Bi2SeTe2, sheet, 2L, θ = 180°, Te atop Se by PBE+D3(BJ) -> lattice parameter along the a axis 4.265 angstrom, nearest-neighbor distance averaged over all atoms 3.048 angstrom, out-of-plane distance between the outermost atoms 17.38 angstrom, center-to-center interlayer distance 10.11 angstrom
VSSe, sheet, double layer, interlayer rotation 180°, Se–Se eclipsed across the interface by PBE+D3(BJ) -> lattice parameter along the a axis 3.222 angstrom, nearest-neighbor distance averaged over all atoms 2.386 angstrom, out-of-plane distance between the outermost atoms 8.974 angstrom, center-to-center interlayer distance 5.910 angstrom
SbBiSeTe2, sheet, 2L, parallel, top-layer Te over bottom-layer Se by PBE+D3(BJ) -> lattice parameter along the a axis 4.229 angstrom, nearest-neighbor distance averaged over all atoms 3.013 angstrom, out-of-plane distance between the outermost atoms 17.06 angstrom, center-to-center interlayer distance 9.904 angstrom
cadmium iodide (CdI2), sheet, 2L, parallel, top-layer I over bottom-layer Cd by PBE+D3(BJ) -> lattice parameter along the a axis 4.240 angstrom, nearest-neighbor distance averaged over all atoms 2.999 angstrom, out-of-plane distance between the outermost atoms 10.35 angstrom, center-to-center interlayer distance 6.884 angstrom
WMoCSi (space group P3m1, No. 156) by r²SCAN -> lattice parameter along the a axis 2.987 angstrom, c 6.499 angstrom, ρ_calc 10.58 g/cm3, nearest-neighbor distance averaged over all atoms 2.290 angstrom, average distance between W and its 3 nearest neighbours 2.211 angstrom
Pt3Se4Te2, sheet, two layers, parallel, Se over Pt by PBE+D3(BJ) -> lattice parameter along the a axis 3.855 angstrom, nearest-neighbor distance averaged over all atoms 2.579 angstrom, out-of-plane distance between the outermost atoms 27.85 angstrom, center-to-center interlayer distance 15.29 angstrom
cadmium fluoride (CdF2), sheet, double layer, interlayer rotation 180°, F–F eclipsed across the interface by PBE+D3(BJ) -> lattice parameter along the a axis 3.540 angstrom, nearest-neighbor distance averaged over all atoms 2.279 angstrom, out-of-plane distance between the outermost atoms 7.085 angstrom, center-to-center interlayer distance 5.065 angstrom
YSc2N3 (space group P-3m1) by GGA-PBE -> lattice parameter along the a axis 3.287 angstrom, c 8.045 angstrom, ρ_calc 4.870 g/cm3, nearest-neighbor distance averaged over all atoms 2.309 angstrom, average distance between Y and its 6 nearest neighbours 2.388 angstrom
lead iodide (PbI2), sheet, parallel-stacked bilayer, I on top of I by r²SCAN+D3(BJ) -> lattice parameter along the a axis 4.573 angstrom, nearest-neighbor distance averaged over all atoms 3.244 angstrom, out-of-plane distance between the outermost atoms 11.70 angstrom, center-to-center interlayer distance 7.929 angstrom
titanium ditelluride (TiTe2), sheet, bilayer, 180° twist, Te above subsurface Te by PBE+D3(BJ) -> lattice parameter along the a axis 3.664 angstrom, nearest-neighbor distance averaged over all atoms 2.751 angstrom, out-of-plane distance between the outermost atoms 10.17 angstrom, center-to-center interlayer distance 6.636 angstrom
niobium disulfide (NbS2), sheet, 2L, θ = 180°, S atop Nb by PBE+D3(BJ) -> lattice parameter along the a axis 3.305 angstrom, nearest-neighbor distance averaged over all atoms 2.467 angstrom, out-of-plane distance between the outermost atoms 9.129 angstrom, center-to-center interlayer distance 5.993 angstrom
aluminum nitride (AlN) (space group F-43m, No. 216) by GGA-PBE -> lattice parameter along the a axis 4.401 angstrom, ρ_calc 3.194 g/cm3, nearest-neighbor distance averaged over all atoms 1.906 angstrom, average distance between Al and its 4 nearest neighbours 1.906 angstrom [lab value: a = 4.38 Å (zincblende, metastable polytype); AlN (wurtzite, P63mc): density 3.26 g/cm³ (300 K)]
SrPbPI, sheet, two layers, parallel, Pb over Sr by rev-vdW-DF2 -> lattice parameter along the a axis 4.293 angstrom, nearest-neighbor distance averaged over all atoms 2.997 angstrom, out-of-plane distance between the outermost atoms 13.80 angstrom, center-to-center interlayer distance 8.527 angstrom
TiCrCo2Sb2 (space group R3m, No. 160) by GGA-PBEsol -> lattice parameter along the a axis 4.092 angstrom, c 20.00 angstrom, ρ_calc 7.925 g/cm3, nearest-neighbor distance averaged over all atoms 2.477 angstrom, average distance between Co and its 8 nearest neighbours 2.504 angstrom
BaSrMo2O6 (space group P4/mmm, No. 123) by GGA-PBEsol -> lattice parameter along the a axis 3.988 angstrom, c 7.972 angstrom, ρ_calc 6.716 g/cm3, nearest-neighbor distance averaged over all atoms 2.149 angstrom, average distance between Mo and its 6 nearest neighbours 1.994 angstrom
BiSbS3, sheet, 2L, θ = 180°, S atop Bi by PBE+D3(BJ) -> lattice parameter along the a axis 3.937 angstrom, nearest-neighbor distance averaged over all atoms 2.734 angstrom, out-of-plane distance between the outermost atoms 15.79 angstrom, center-to-center interlayer distance 9.225 angstrom
VAsBr, sheet, two layers, parallel, As over a hollow by PBE+D3(BJ) -> lattice parameter along the a axis 3.311 angstrom, nearest-neighbor distance averaged over all atoms 2.506 angstrom, out-of-plane distance between the outermost atoms 9.526 angstrom, center-to-center interlayer distance 6.238 angstrom
indium monotelluride (InTe), sheet, bilayer, one layer rotated by 180°, Te at the hollow site by PBE+D3(BJ) -> lattice parameter along the a axis 4.306 angstrom, nearest-neighbor distance averaged over all atoms 2.817 angstrom, out-of-plane distance between the outermost atoms 14.17 angstrom, center-to-center interlayer distance 8.591 angstrom
TiVCN (space group P4/mmm, No. 123) by GGA-PBEsol -> lattice parameter along the a axis 2.966 angstrom, c 4.134 angstrom, ρ_calc 5.700 g/cm3, nearest-neighbor distance averaged over all atoms 2.067 angstrom, average distance between Ti and its 6 nearest neighbours 2.087 angstrom
GeSi2 (space group I41/amd) by GGA-PBEsol -> lattice parameter along the a axis 3.897 angstrom, c 16.46 angstrom, ρ_calc 3.422 g/cm3, nearest-neighbor distance averaged over all atoms 2.371 angstrom, average distance between Ge and its 4 nearest neighbours 2.395 angstrom
SnSiCS, sheet, 2L, θ = 180°, Sn atop S by PBE+D3(BJ) -> lattice parameter along the a axis 3.480 angstrom, nearest-neighbor distance averaged over all atoms 2.010 angstrom, out-of-plane distance between the outermost atoms 11.76 angstrom, center-to-center interlayer distance 7.853 angstrom
Ta2SiS2, sheet, 2L, parallel, top-layer S over bottom-layer Ta by PBE+D3(BJ) -> lattice parameter along the a axis 3.502 angstrom, nearest-neighbor distance averaged over all atoms 2.503 angstrom, out-of-plane distance between the outermost atoms 14.67 angstrom, center-to-center interlayer distance 8.749 angstrom
ScTaRu2 (space group Fm-3m, No. 225) by GGA-PBEsol -> lattice parameter along the a axis 6.288 angstrom, ρ_calc 11.44 g/cm3, nearest-neighbor distance averaged over all atoms 2.723 angstrom, average distance between Ta and its 8 nearest neighbours 2.723 angstrom
GaSe, sheet, two layers, parallel, Se over Se by r²SCAN+D3(BJ) -> lattice parameter along the a axis 3.749 angstrom, nearest-neighbor distance averaged over all atoms 2.445 angstrom, out-of-plane distance between the outermost atoms 13.46 angstrom, center-to-center interlayer distance 8.701 angstrom
hafnium diselenide (HfSe2), sheet, bilayer, 180° twist, Se above subsurface Se by PBE+D3(BJ) -> lattice parameter along the a axis 3.724 angstrom, nearest-neighbor distance averaged over all atoms 2.670 angstrom, out-of-plane distance between the outermost atoms 9.360 angstrom, center-to-center interlayer distance 6.194 angstrom
Ti2Sn (space group P63/mmc, No. 194) by GGA-PBEsol -> lattice parameter along the a axis 4.692 angstrom, c 5.564 angstrom, ρ_calc 6.715 g/cm3, nearest-neighbor distance averaged over all atoms 2.733 angstrom, average distance between Sn and its 11 nearest neighbours 2.905 angstrom [lab value: a = 4.65 Å (hP6)]
AlPS2Se2 (space group P-4, No. 81) by PBE+D3(BJ) -> lattice parameter along the a axis 5.869 angstrom, c 8.630 angstrom, ρ_calc 3.129 g/cm3, nearest-neighbor distance averaged over all atoms 2.168 angstrom, average distance between P and its 4 nearest neighbours 2.163 angstrom
LaPtGe (space group I41md) by r²SCAN -> lattice parameter along the a axis 4.290 angstrom, c 15.02 angstrom, ρ_calc 9.767 g/cm3, nearest-neighbor distance averaged over all atoms 2.746 angstrom, average distance between Ge and its 3 nearest neighbours 2.490 angstrom [lab value: a = 4.266, c = 14.965 Å (tetragonal LaPtSi-type, ordered ternary variant of alpha-ThSi2, 300 K, powder XRD)]
GeSi2C3 (space group P63mc, No. 186) by GGA-PBE -> lattice parameter along the a axis 3.154 angstrom, c 15.48 angstrom, ρ_calc 4.104 g/cm3, nearest-neighbor distance averaged over all atoms 1.909 angstrom, average distance between Ge and its 4 nearest neighbours 1.970 angstrom
Fe4Co (space group I4/m, No. 87) by GGA-PBEsol -> lattice parameter along the a axis 6.270 angstrom, c 2.797 angstrom, ρ_calc 8.527 g/cm3, nearest-neighbor distance averaged over all atoms 2.421 angstrom, average distance between Fe and its 8 nearest neighbours 2.428 angstrom
TlGaSeTe, sheet by PBE+D3(BJ) -> lattice parameter along the a axis 4.063 angstrom, nearest-neighbor distance averaged over all atoms 2.656 angstrom, out-of-plane distance between the outermost atoms 5.305 angstrom
In3As2Sb (space group P3m1, No. 156) by GGA-PBEsol -> lattice parameter along the a axis 4.409 angstrom, c 10.81 angstrom, ρ_calc 5.618 g/cm3, nearest-neighbor distance averaged over all atoms 2.664 angstrom, average distance between Sb and its 4 nearest neighbours 2.776 angstrom